barium zirconium nitride BaZrN2 in P4/nmm, at 16 GPa; BLYP (remark: doubtful); ε_∞ (isotropic average) 7.633; zero-frequency electronic refractive index (directional average) 2.763
francium cesium lead fluoride FrCsPb2F6 in Fm-3m, -2.4% biaxial strain in the (111) plane; HSE06; calculated bandgap energy 3.75 eV
ordered Ba0.5Sr0.5AlGaO4 in P-3, +1% biaxial strain in the (0001) plane, other dimensions held; PET-MAD-S 1.6 (machine-learned potential); elastic strain energy 2.420 meV atom⁻¹; mean in-plane stress (negative in compression) 2.709 GPa
PbSiGe2 in C2/m, on the lattice of SnSiGe2; LDA (remark: without LO-TO splitting); highest Γ-point phonon frequency 396 cm⁻¹
In4CdSb4S in R3m; r²SCAN; lowest optical phonon frequency at Γ (imaginary shown as negative) 25.05 cm⁻¹; lattice thermal conductivity (κ_xx + κ_yy + κ_zz)/3 at 300 K 4.452 W m-1 K-1; basal-plane (⊥ c) lattice thermal conductivity at T = 300 K 4.683 W m-1 K-1; κ_l,avg (300 K, no isotope scattering) 4.468 W m-1 K-1
Ba2ZnAl7 in P-4m2; WC; calculated bandgap energy 0.00 eV
RbBrF2 in P63/mmc, +1% biaxial strain in the (0001) plane; PBEsol (remark: without LO-TO splitting); highest Γ-point phonon frequency 507 cm⁻¹
CrO in P42/mmc; CHGNet 0.3.0 (machine-learned potential) (remark: not the ground state); volume 12.7 Å³ per atom
magnesium zirconium germanide MgZr2Ge in P4/mmm; SG4; volume 19.2 Å³ per atom
intermetallic TiIr7 in Fm-3m, +2% biaxial strain in the (001) plane; HISS+SOC; volume 14.2 Å³ per atom
In3NAs2 in P3m1; HSE06; mean density of states in a window of roughly ±0.2 eV centred on E_F 0.089 states/eV per atom
hexagonal iron monogermanide in P6/mmm, -3% biaxial strain in the (10-10) plane; HISS (remark: doubtful); volume 15.0 Å³ per atom; vs measured: unstrained FeGe (P213): volume = 12.89 Å³/atom (diffraction)
ScBN2 in R3m; optB88-vdW; formation energy per atom -0.93 eV/atom
potassium iodide KI2 in R-3m; PBEsol; calculated bandgap energy 1.65 eV
ZnSr2O2I2 in C2/m; PET-MAD-S 1.6 (machine-learned potential); volume 24.8 Å³ per atom
MgCd3S4 in P3m1; HSE06; volume 24.8 Å³ per atom
platinum palladium silicide PtPdSi in F-43m; PET-OMAD-S (machine-learned potential); G_H 41.21 GPa; Young's modulus (Voigt–Reuss–Hill average) 115.5 GPa; c11 243.9 GPa; c12 172.9 GPa; c44 45.50 GPa; Hill-averaged Poisson ratio 0.402
ordered Mg0.5Hg0.25Zn0.25Se in I-42m; mBEEF; volume 26.1 Å³ per atom
platinum iridium silicide PtIrSi in F-43m; r²SCAN; c44 67.24 GPa; Hill-averaged Poisson ratio 0.330; polycrystalline P-wave velocity 5.052 km/s; polycrystalline shear wave velocity 2.544 km/s; elastic-constant Debye temperature T_D 344.5 K
tantalum silver germanide TaAgGe2 in P4/nmm; PBEsol (remark: without LO-TO splitting); highest Γ-point phonon frequency 230 cm⁻¹
cubic titanium trialuminide; PET-MAD-S 1.6 (machine-learned potential); lowest optical phonon frequency at Γ (imaginary shown as negative) 275.6 cm⁻¹
intermetallic Mg2ScZn in F-43m; PBEsol; mean density of states in a window of roughly ±0.2 eV centred on E_F 0.452 states/eV per atom; average band velocity magnitude at E_F 5.766 10⁵ m/s; G_H 35.32 GPa; Young's modulus (Voigt–Reuss–Hill average) 87.61 GPa; c11 80.08 GPa; c12 44.28 GPa
wurtzite zinc monoxide; LDA; calculated bandgap energy 0.74 eV; vs measured: band gap = 3.2 eV (bulk)
intermetallic HfZrCdAg in P4mm; GAM; mean density of states in a window of roughly ±0.2 eV centred on E_F 0.477 states/eV per atom; average band velocity magnitude at E_F 4.635 10⁵ m/s; Drude ħω_p (rms average over x, y and z) 3.823 eV; in-plane Drude plasma frequency 3.848 eV; unscreened plasma frequency along c 3.775 eV; directionally averaged resistivity–mean free path product 18.17 10⁻¹⁶ Ω m²
P4Te3 in R-3m; PET-OMAD-S (machine-learned potential); G_H 25.18 GPa; Young's modulus (Voigt–Reuss–Hill average) 66.87 GPa; c11 109.5 GPa; c12 47.89 GPa; c13 54.09 GPa; c33 67.65 GPa
Ge2Sn2Si3C in Amm2; PBEsol; volume 21.3 Å³ per atom
Bi2O2Se (bismuth oxyselenide) in I4/mmm; PBEsol; lowest optical phonon frequency at Γ (imaginary shown as negative) 53.48 cm⁻¹; lattice thermal conductivity (κ_xx + κ_yy + κ_zz)/3 at 300 K 2.639 W m-1 K-1; basal-plane (⊥ c) lattice thermal conductivity at T = 300 K 3.187 W m-1 K-1; c-axis phonon thermal conductivity κ_ph at T = 300 K 1.542 W m-1 K-1; κ_l,avg (300 K, no isotope scattering) 2.658 W m-1 K-1; vs measured: thermal conductivity = 1 W/(m K) (polycrystal, 295 K, measured total), thermal conductivity = 1.74 W/(m K) (single crystal, in the basal plane, 300 K, frequency-domain thermoreflectance), thermal conductivity = 0.92 W/(m K) (single crystal, along c, 300 K, frequency-domain thermoreflectance)
Ga4B3Sb7 in R3m; PET-OMAD-S (machine-learned potential); c44 29.21 GPa; Hill-averaged Poisson ratio 0.274; Vickers hardness (empirical model) 5.139 GPa; polycrystalline P-wave velocity 4.321 km/s; polycrystalline shear wave velocity 2.411 km/s; elastic-constant Debye temperature T_D 278.7 K
strontium zinc oxide Sr5ZnO6 in C2/m; r²SCAN; volume 16.1 Å³ per atom
ordered Rb0.5K0.5Sr0.75Ca0.25Sb in Fmm2; DD-r2SCANH+SOC; calculated bandgap energy 2.40 eV
Be2FrBO3F2 in R32, -1% biaxial strain in the (0001) plane; DD-r2SCANH; calculated direct gap E_g,dir 9.895 eV
intermetallic ScNb2Zn in P4/mmm; BEEF-vdW (remark: doubtful); average band velocity magnitude at E_F 2.487 10⁵ m/s